Computed values

BaRh4As12 [Im-3] by DFT (r2SCAN) -> states at the Fermi level 0.45 per eV per atom
weberite Sr₂Sb₂O₇ by DFT (r2SCAN) -> calculated least direct gap 2.62 eV, calculated band gap with spin-orbit coupling 2.31 eV; vs expt.: band gap = 4.3 eV (orthorhombic, powder, UV-vis diffuse reflectance)
Cr₂Pd₉Zn intermetallic [P4/mmm, #123] by DFT (r2SCAN) -> states at the Fermi level per eV per atom of its element (Cr 3d) 1.50, states at the Fermi level per eV per atom of its element (Pd 4d) 1.12, states at the Fermi level per eV per atom of its element (Zn 3d) 0.009
MgCdPu2O8 [Cmmm] by r2SCAN+U -> electrons per atom (filled shells, O 2p) 4.6, band centre from the valence band top (filled shells, O 2p) -2.73 eV
Pr₃B₂O₆Cl₃ [P6₃/m, #176] by DFT (r2SCAN) -> volume 15.2 Å³ per atom
WNi₁₂Sn₃ intermetallic [P4/mmm, #123] by DFT (r2SCAN) -> states at the Fermi level per eV per atom of its element (W 5d) 1.97, states at the Fermi level per eV per atom of its element (Ni 3d) 0.58, states at the Fermi level per eV per atom of its element (Sn 5s) 0.012, states at the Fermi level per eV per atom of its element (Sn 5p) 0.34
La₂InSn₉ intermetallic [P4/mmm, #123] by DFT (r2SCAN) -> mean Bader charge (La) 1.33 e, mean Bader charge (In) 0.23 e, mean Bader charge (Sn) -0.32 e
MoGdO₄F [P2₁/c, #14] by DFT (r2SCAN) -> bulk over shear modulus 2.36, longitudinal sound speed 4.94 km/s, transverse sound speed 2.57 km/s, mean sound speed 2.88 km/s, Debye temperature 352 K, minimum lattice thermal conductivity 0.95 W/(m K)
yttrium rhodium germanide YRhGe₃ [P2/m, #10] by DFT (r2SCAN) -> states at the Fermi level per eV per atom of its element (Y 4d) 0.60, states at the Fermi level per eV per atom of its element (Rh 4d) 0.51, states at the Fermi level per eV per atom of its element (Ge 4s) 0.027, states at the Fermi level per eV per atom of its element (Ge 4p) 0.28
PtCu₄Zn₄ intermetallic [I4/mmm, #139] by DFT (r2SCAN) -> width of hyperbolic range 0.00 eV, mean interband ε2 from 800 to 2500 nm 26
yttrium manganese carbide Y₂MnC₂ [C2/m, #12] by DFT (r2SCAN) (remark: metallic, and in good metals electrons carry most of the heat) -> bulk over shear modulus 1.50, longitudinal sound speed 6.07 km/s, transverse sound speed 3.61 km/s, mean sound speed 4.00 km/s, Debye temperature 469 K, minimum lattice thermal conductivity 1.1 W/(m K)
CsLaN₄H₈ [Cc, #9] by DFT (r2SCAN) -> electron effective mass 0.50 electron masses